* GeSc2Se2Te2 [Imm2], (010)-oriented surface, 5.7 Å film: PBEsol mean nearest-neighbour distance 2.654 Å, geometric slab thickness excluding atomic radii 3.221 Å, shortest interatomic distance d_min 2.542 Å
* NiAs-type FeSe, (11-20)-oriented surface, 3.8 Å film: PBE magnetic moment per atom 1.83 μB per atom
* ordered Sn0.5Ge0.25Si0.25 [R3m], (11-20)-oriented surface, 8.6 Å film, hydrogen-capped: optB88-vdW ionization potential 4.75 eV
* ordered Ta0.5Nb0.5P [Imm2], (100)-oriented surface, 9.9 Å film: HSE06 workfunction 4.77 eV
* 1T-Te2Ti [P-3m1], nanosheet, 4 layers: vdW-DF-C09 workfunction 4.96 eV [experiment: Te2Ti (1T-CdI2 type, P-3m1): work function 5.5 eV ((001) face, very-low-energy electron diffraction)]
* Co2Fe3Ni [P2/m]: PBE magnetic moment per atom 2.10 μB per atom
* ordered Hf1.5Ti0.5N [Amm2], (010)-oriented surface, 7.5 Å film: PET-OMat-S (machine-learned potential) surface energy σ 2.05 J/m²
* ordered In0.6Ga0.4 [I4/mmm], (100)-oriented surface, 3.4 Å film: PBE surface energy σ 0.48 J/m²